crystal & space group & system & functional & remark & result & measured \\
\hline
HfTe2 & P-3m1 & at 1 GPa & HSE06+D3(BJ) & - & density of states within about 0.2 eV of the Fermi level 0.188 states/eV per atom; mean Fermi velocity 5.057 10⁵ m/s & - \\
SrAg2Au2 & I4/mmm & - & sX-LDA & - & density of states within about 0.2 eV of the Fermi level 0.347 states/eV per atom & - \\
TaRuNiCu & Pmmm & - & HISS & - & density of states within about 0.2 eV of the Fermi level 0.131 states/eV per atom; shear modulus (Hill average) 110.8 GPa; Young's modulus (Hill average) 289.3 GPa; Poisson's ratio (Hill average) 0.305; longitudinal speed of sound in a polycrystal 5.539 km/s; transverse speed of sound in a polycrystal 2.933 km/s & - \\
intermetallic HfNbRuZn & No. 139 & [001], [110] shear strain component = +1.12% & BEEF-vdW & - & density of states within about 0.2 eV of the Fermi level 0.807 states/eV per atom; energy relative to the unstrained cell 0.358 meV/atom; shear stress 0.630 GPa & - \\
Ge1 Pd3 Pt3 Si2 & No. 174 & - & LAK & - & density of states within about 0.2 eV of the Fermi level 0.197 states/eV per atom & - \\
YIrAl & P-62m & - & LDA (VWN) & - & density of states within about 0.2 eV of the Fermi level 0.725 states/eV per atom & - \\
erbium indium oxide (Er$_3$InO) & No. 221 & - & PBEsol & doubtful & density of states within about 0.2 eV of the Fermi level 2.602 states/eV per atom & - \\
TaP2 & Immm & - & MS0 & - & density of states within about 0.2 eV of the Fermi level 0.100 states/eV per atom & - \\
calcium magnesium nitride (Ca$_3$MgN) & No. 221 & - & PBEsol & - & density of states within about 0.2 eV of the Fermi level 0.711 states/eV per atom; shear modulus (Hill average) 30.34 GPa; Young's modulus (Hill average) 74.40 GPa; elastic constant C11 81.19 GPa; elastic constant C12 27.27 GPa; elastic constant C44 32.84 GPa & - \\
C1 Ge4 Si5 & No. 119 & - & r2SCAN & - & density of states within about 0.2 eV of the Fermi level 0.029 states/eV per atom & - \\
Ti3Cu4 & I4/mmm & +2% biaxial strain in the (001) plane, other dimensions held & r2SCAN+D3(BJ)-ATM & - & density of states within about 0.2 eV of the Fermi level 0.406 states/eV per atom; spin polarisation near the Fermi level -6.58 %; largest spin moment on one atom 0.392 μB & unstrained Ti3Cu4 (I4/mmm): ordered moment 0.17 μB (single crystal, for Ti, 5 K, single-crystal neutron diffraction) \\
intermetallic RuPt & No. 123 & - & HSEsol & - & density of states within about 0.2 eV of the Fermi level 1.007 states/eV per atom; mean Fermi velocity 6.216 10⁵ m/s & - \\
indium monosulfide & No. 225 & - & optB88-vdW & - & density of states within about 0.2 eV of the Fermi level 0.514 states/eV per atom; mean Fermi velocity 7.410 10⁵ m/s; energy relative to the R-3m structure 61.90 meV/atom & - \\
intermetallic Nb$_7$Cr & No. 65 & - & PBEsol & - & density of states within about 0.2 eV of the Fermi level 1.310 states/eV per atom; shear modulus (Hill average) 21.15 GPa; Young's modulus (Hill average) 61.16 GPa; Poisson's ratio (Hill average) 0.446; longitudinal speed of sound in a polycrystal 4.977 km/s; transverse speed of sound in a polycrystal 1.558 km/s & - \\
AlB2-type titanium diboride & - & -1.5% uniaxial strain parallel to [11$\bar{2}$0] & PBEsol & - & density of states within about 0.2 eV of the Fermi level 0.130 states/eV per atom; energy relative to the unstrained cell 3.929 meV/atom; uniaxial stress, positive in tension -10.10 GPa & - \\
ordered Ga$_{0.5}$Al$_{1.5}$NAs & No. 35 & - & r2SCAN+D3(BJ)+SOC & - & density of states within about 0.2 eV of the Fermi level 0.130 states/eV per atom & - \\